First-principles data

crystal	symmetry	experimental value	theory	remark	result
Li4Mg4BiAs3	P-43m	-	PET-OMAD-S (machine-learned potential)	-	shear modulus (Hill average) 29.51 GPa; Young's modulus (Hill average) 72.18 GPa; highest zone-centre vibration of the computed cell 391.7 cm⁻¹; energy of mixing from LiMgAs and LiMgBi in the F-43m structure 22.26 meV/atom; Poisson's ratio (Hill average) 0.223; longitudinal speed of sound in a polycrystal 4.728 km/s
Ca2ZrO4	Pbam	-	GGA-PBEsol	-	shear modulus (Hill average) 71.62 GPa; Young's modulus (Hill average) 181.9 GPa; Poisson's ratio (Hill average) 0.270; longitudinal speed of sound in a polycrystal 7.272 km/s; transverse speed of sound in a polycrystal 4.084 km/s
AgIn2AsSe2	I-4m2	-	GAM	-	shear modulus (Hill average) 15.95 GPa; Young's modulus (Hill average) 41.74 GPa; elastic constant C11 65.10 GPa; elastic constant C12 15.91 GPa; elastic constant C13 28.54 GPa; elastic constant C33 50.17 GPa
Co2Pt3	Fmmm	-	EAM (force field)	-	shear modulus (Hill average) 70.80 GPa; Young's modulus (Hill average) 193.9 GPa; elastic constant C11 367.8 GPa; elastic constant C12 182.6 GPa; elastic constant C13 219.6 GPa; elastic constant C33 271.8 GPa
CdHg2Se2Te	Cmc21	-	GGA-PBEsol	-	shear modulus (Hill average) 13.69 GPa; Young's modulus (Hill average) 37.46 GPa; Poisson's ratio (Hill average) 0.368; longitudinal speed of sound in a polycrystal 3.007 km/s; transverse speed of sound in a polycrystal 1.373 km/s; elastic Debye temperature 147.5 K
Rb4NaAgLi2Te4	I-42m	-	GGA-PBEsol	-	shear modulus (Hill average) 10.28 GPa; Young's modulus (Hill average) 26.38 GPa; highest zone-centre vibration of the computed cell 274.6 cm⁻¹; energy of mixing from Rb2NaLiTe2 and Rb2AgLiTe2 in the P-4m2 structure 2.981 meV/atom; Poisson's ratio (Hill average) 0.284; longitudinal speed of sound in a polycrystal 2.842 km/s
Pd2Si	P4/nmm	-	SevenNet-l3i5 (machine-learned potential)	-	shear modulus (Hill average) 28.54 GPa; Young's modulus (Hill average) 81.31 GPa; elastic constant C11 206.6 GPa; elastic constant C12 161.4 GPa; elastic constant C13 145.0 GPa; elastic constant C33 320.3 GPa
Ti2FeCoSb2	I-42d	-	PET-OMat-S (machine-learned potential)	-	shear modulus (Hill average) 54.55 GPa; Young's modulus (Hill average) 142.8 GPa; elastic constant C11 227.3 GPa; elastic constant C12 73.51 GPa; elastic constant C13 73.57 GPa; elastic constant C33 226.7 GPa
MgPdO3	R-3	-	MACE-MPA-0 (machine-learned potential)	-	shear modulus (Hill average) 60.61 GPa; Young's modulus (Hill average) 159.7 GPa; elastic constant C11 240.9 GPa; elastic constant C12 112.3 GPa; elastic constant C13 104.3 GPa; elastic constant C33 197.5 GPa
AlNbO4	P2	-	MACE-MPA-0 (machine-learned potential)	-	shear modulus (Hill average) 13.06 GPa; Young's modulus (Hill average) 31.49 GPa; Poisson's ratio (Hill average) 0.205
Co3Pt2Al	P4/mmm	-	MACE-MPA-0 (machine-learned potential)	-	shear modulus (Hill average) 92.91 GPa; Young's modulus (Hill average) 241.6 GPa; elastic constant C11 358.6 GPa; elastic constant C12 95.14 GPa; elastic constant C13 170.4 GPa; elastic constant C33 233.2 GPa
Cu2ZnSnS4	I-42m	-	r²SCAN	-	shear modulus (Hill average) 31.88 GPa; Young's modulus (Hill average) 84.09 GPa; elastic constant C11 102.8 GPa; elastic constant C12 66.33 GPa; elastic constant C13 63.86 GPa; elastic constant C33 103.4 GPa
Ga2Se5	C2/m	-	PET-MAD-S 1.6+D3(BJ) (machine-learned potential)	-	shear modulus (Hill average) 15.55 GPa; Young's modulus (Hill average) 37.95 GPa; Poisson's ratio (Hill average) 0.221
Rb2ThAg2Se4	C2/m	-	GGA-PBEsol	-	shear modulus (Hill average) 17.04 GPa; Young's modulus (Hill average) 43.63 GPa; Poisson's ratio (Hill average) 0.280
Fe2Ni3Al3	Amm2	-	EAM (force field)	-	shear modulus (Hill average) 47.03 GPa; Young's modulus (Hill average) 121.7 GPa; highest zone-centre vibration of the computed cell 349.8 cm⁻¹; Poisson's ratio (Hill average) 0.294; longitudinal speed of sound in a polycrystal 5.203 km/s; transverse speed of sound in a polycrystal 2.810 km/s
La6IrCo	R-3	-	PET-OMat-S (machine-learned potential)	-	shear modulus (Hill average) 11.79 GPa; Young's modulus (Hill average) 31.77 GPa; elastic constant C11 48.98 GPa; elastic constant C12 26.16 GPa; elastic constant C13 26.30 GPa; elastic constant C33 57.49 GPa
Nb6CoRh	Pm-3	-	MACE-MPA-0 (machine-learned potential)	-	shear modulus (Hill average) 80.33 GPa; Young's modulus (Hill average) 212.3 GPa; highest zone-centre vibration of the computed cell 267.4 cm⁻¹; energy of mixing from Nb3Rh and Nb3Co in the Pm-3n structure -7.009 meV/atom; Poisson's ratio (Hill average) 0.322; longitudinal speed of sound in a polycrystal 5.860 km/s
NbPd12Al3	P4/mmm	-	SevenNet-0 (machine-learned potential)	-	shear modulus (Hill average) 37.42 GPa; Young's modulus (Hill average) 104.1 GPa; elastic constant C11 193.2 GPa; elastic constant C12 145.4 GPa; elastic constant C13 141.6 GPa; elastic constant C33 190.1 GPa
antifluorite Mg2Ge	Fm-3m	shear modulus 46.9 GPa (single crystal, isotropic average of measured single-crystal elastic constants), C11 118 GPa (single crystal, 298 K, adiabatic), C12 23 GPa (single crystal, 298 K, adiabatic), C44 47 GPa (single crystal, 298 K, adiabatic)	r²SCAN	-	shear modulus (Hill average) 50.13 GPa; Young's modulus (Hill average) 116.2 GPa; elastic constant C11 125.7 GPa; elastic constant C12 22.36 GPa; elastic constant C44 49.13 GPa; Poisson's ratio (Hill average) 0.159
ReSTe	P-1	-	PET-MAD-S 1.6+D3(BJ) (machine-learned potential)	-	shear modulus (Hill average) 26.40 GPa; Young's modulus (Hill average) 67.02 GPa; Poisson's ratio (Hill average) 0.270
Y5PdTe4	I4/m	-	PET-MAD-S 1.6 (machine-learned potential)	-	shear modulus (Hill average) 24.94 GPa; Young's modulus (Hill average) 63.36 GPa; elastic constant C11 79.85 GPa; elastic constant C12 25.76 GPa; elastic constant C13 19.55 GPa; elastic constant C33 130.6 GPa
Cu3AgZn2Sn2S8	P1	-	PET-OMat-S (machine-learned potential)	-	shear modulus (Hill average) 22.65 GPa; Young's modulus (Hill average) 60.47 GPa; highest zone-centre vibration of the computed cell 329.9 cm⁻¹; energy of mixing from Cu2ZnSnS4 and Ag2ZnSnS4 in the Pmc21 structure 4.962 meV/atom; Poisson's ratio (Hill average) 0.335; longitudinal speed of sound in a polycrystal 4.491 km/s
PdPtPTe3	C2/m	-	MACE-MPA-0 (machine-learned potential)	-	shear modulus (Hill average) 19.79 GPa; Young's modulus (Hill average) 51.25 GPa; highest zone-centre vibration of the computed cell 250.1 cm⁻¹; energy of mixing from Pd2PTe3 and Pt2PTe3 in the P-3m1 structure 2.133 meV/atom; Poisson's ratio (Hill average) 0.295; longitudinal speed of sound in a polycrystal 2.898 km/s
Ba2SiSSe3	P21/m	-	GGA-PBEsol	-	shear modulus (Hill average) 11.98 GPa; Young's modulus (Hill average) 31.43 GPa; Poisson's ratio (Hill average) 0.312
CdHgSSe	P3m1	-	GGA-PBEsol	-	shear modulus (Hill average) 15.05 GPa; Young's modulus (Hill average) 41.40 GPa; elastic constant C11 76.49 GPa; elastic constant C12 48.01 GPa; elastic constant C13 40.31 GPa
CaAs2	P21/m	-	SevenNet-0 (machine-learned potential)	doubtful: it relaxed to a cell whose proportions differ from the given one's by over 8%	shear modulus (Hill average) 18.96 GPa; Young's modulus (Hill average) 49.35 GPa; Poisson's ratio (Hill average) 0.301; longitudinal speed of sound in a polycrystal 3.873 km/s; transverse speed of sound in a polycrystal 2.065 km/s; elastic Debye temperature 239.3 K
TaVGe	P4/nmm	-	PET-OMat-S (machine-learned potential)	-	shear modulus (Hill average) 46.02 GPa; Young's modulus (Hill average) 127.5 GPa; elastic constant C11 215.8 GPa; elastic constant C12 213.4 GPa; elastic constant C13 118.5 GPa; elastic constant C33 341.4 GPa
Co5Cu	Pmn21	-	PET-OMat-S (machine-learned potential)	-	shear modulus (Hill average) 81.49 GPa; Young's modulus (Hill average) 212.2 GPa; Poisson's ratio (Hill average) 0.302
Y2ScIrGa3SnGe	Pm	-	PET-MAD-S 1.6 (machine-learned potential)	-	shear modulus (Hill average) 52.48 GPa; Young's modulus (Hill average) 129.9 GPa; highest zone-centre vibration of the computed cell 232.7 cm⁻¹; energy of mixing from Y2ScIrGa3Ge2 and Y2ScIrGa3Sn2 in the Amm2 structure 10.20 meV/atom; Poisson's ratio (Hill average) 0.238; longitudinal speed of sound in a polycrystal 4.491 km/s
Li4Sr4AsP3	Pm	-	PET-OMAD-S (machine-learned potential)	-	shear modulus (Hill average) 28.88 GPa; Young's modulus (Hill average) 70.39 GPa; highest zone-centre vibration of the computed cell 371.1 cm⁻¹; energy of mixing from LiSrAs and LiSrP in the Pnma structure 1.498 meV/atom; Poisson's ratio (Hill average) 0.219; longitudinal speed of sound in a polycrystal 4.760 km/s
Ca2RuZn6	P-3m1	-	PET-OMAD-S (machine-learned potential)	-	shear modulus (Hill average) 23.70 GPa; Young's modulus (Hill average) 63.94 GPa; elastic constant C11 104.8 GPa; elastic constant C12 40.07 GPa; elastic constant C13 62.73 GPa; elastic constant C33 97.51 GPa
InAl5Sb2As4	Pm	-	PET-MAD-S 1.6 (machine-learned potential)	-	shear modulus (Hill average) 31.94 GPa; Young's modulus (Hill average) 81.16 GPa; highest zone-centre vibration of the computed cell 356.6 cm⁻¹; energy of mixing from InAl5Sb6 and InAl5As6 in the Pm structure 37.58 meV/atom; Poisson's ratio (Hill average) 0.271; Vickers hardness (empirical estimate) 4.822 GPa